Calculations on trigonal InGaBP3 [P3m1] with GGA-PBEsol (remark: doubtful: the gap is so narrow that the bands may be inverted) yield a mean electron effective mass of 0.14 m_e.

With GGA-PBEsol, we obtain for tetragonal YScIn2N4 [I4/mmm] (under an applied pressure of 4 GPa) (remark: without LO-TO splitting) a highest zone-center phonon frequency of 498 cm-1.

Calculations on dolomite CaMgC2O6 [R-3] (+1% uniaxial strain along [0001]) with r²SCAN (remark: without LO-TO splitting) yield a highest zone-center phonon frequency of 1453 cm-1. Experiment gives unstrained CaMgC2O6 (R-3) a highest zone-centre phonon of 1441 cm⁻¹ (295 K, Raman).

Calculations on monoclinic Y3Sc2InN6 [P2/m] with optB86b-vdW (remark: doubtful: it includes the strain energy of another functional's geometry) yield an energy of mixing from Sc5InN6 and Y5InN6 in the P2/m structure of 52.65 meV/atom.